r2SCAN meta-GGA gives the neutral point defect V_O in ordered W₀.₅Mo₀.₅O₃ (P1̄) (O-rich) a formation energy of 3.06 eV.

HSE06 hybrid DFT gives Mg₆GeO₈ (Cmcm) a net magnetic moment of 0.00 μB/atom.

the study of adsorption in HSE06 (starting from r2SCAN's structures) predicts that a ZrPdAu(210) slab (Pnma) has an adsorption energy of H by HSE06 of -0.54 eV, an adsorption energy of OH by HSE06 of -1.43 eV and an adsorption energy of H less that of OH by HSE06 of 0.88 eV.

r2SCAN meta-GGA predicts that La2Tl (P-6m2) has a largest atomic moment of 0.34 μB, a magnetisation of 0.00 T, a size of the spin polarisation at Fermi level of 0.00 % and a lead of parallel spins over the best other order of -18 meV per magnetic atom.

r2SCAN meta-GGA gives a Dy₁₅AsO₂₄(010) slab (P1) a surface energy of 1.10 J/m2.

GGA-PBEsol gives PrYPt (Pnma) a volume of 25.5 Å³/atom.

Measurements on CeS2 (Pnma) find a volume of 22.42 Å³/atom (diffraction). r2SCAN meta-GGA gives CeS2 (P21/c) a volume of 22.5 Å³/atom.

r2SCAN meta-GGA gives La₂Po₂O (Ibam) a density of 7.85 g/cm³, an energy above competing phases of 58 meV/atom and a cohesive energy of 5.34 eV/atom.